{"compound": "Ba2SnTiO6", "space_group": "P4/mmm", "system": "+3% biaxial strain in the (110) plane", "method": "SevenNet-0 (machine-learned potential)", "V/N [Å³/atom]": 14.5}
{"compound": "GeSiO4", "space_group": "Cmmm", "system": "under uniaxial strain of +2% in the [010] direction", "method": "PET-OMat-S (machine-learned potential)", "V/N [Å³/atom]": 9.0}
{"compound": "HfTiGe2", "space_group": "Pmma", "system": "-1.2% uniaxial strain along [001]", "method": "PET-MAD-S 1.6 (machine-learned potential)", "V/N [Å³/atom]": 17.1}
{"compound": "SmY2O4Cl", "space_group": "P4/mmm", "method": "SevenNet-0 (machine-learned potential)", "V/N [Å³/atom]": 17.6}
{"compound": "SnCO4", "space_group": "I-4", "method": "MACE-MPA-0+D3(BJ) (machine-learned potential)", "V/N [Å³/atom]": 12.8}
{"compound": "TaPbS2", "space_group": "P63/mmc", "method": "r2SCAN", "V/N [Å³/atom]": 22.0}
{"compound": "Gd6Cd8Zn15", "space_group": "Fm-3m", "method": "PBE+U", "V/N [Å³/atom]": 20.5}
{"compound": "PbHfO2S", "space_group": "P4/mmm", "system": "under 5 GPa", "method": "PBE", "V/N [Å³/atom]": 16.9}
{"compound": "Mn2CuCdSb2", "space_group": "R3m", "method": "PET-OMat-S (machine-learned potential)", "V/N [Å³/atom]": 22.1}
{"compound": "HfMo2N3", "space_group": "P63/mmc", "method": "PBE", "V/N [Å³/atom]": 10.7}
{"compound": "In3GaS4", "space_group": "P3m1", "method": "MACE-MPA-0+D3(BJ) (machine-learned potential)", "V/N [Å³/atom]": 25.8}
{"compound": "Ge2Ga2Te5", "space_group": "P-3m1", "method": "rev-vdW-DF2", "V/N [Å³/atom]": 27.1}
{"compound": "ζ′-Au5Sn", "method": "PBE", "V/N [Å³/atom]": 18.9, "experiment": "volume = 17.88 Å³/atom (diffraction)"}
{"compound": "ScAu2", "space_group": "P6/mmm", "system": "under 3 GPa", "method": "r2SCAN", "V/N [Å³/atom]": 18.5}
{"compound": "CaCuSe2", "space_group": "P4/mmm", "method": "SevenNet-0 (machine-learned potential)", "V/N [Å³/atom]": 23.2}
{"compound": "Al4As3P", "space_group": "P-43m", "method": "r²SCAN+D3(BJ)", "V/N [Å³/atom]": 22.0}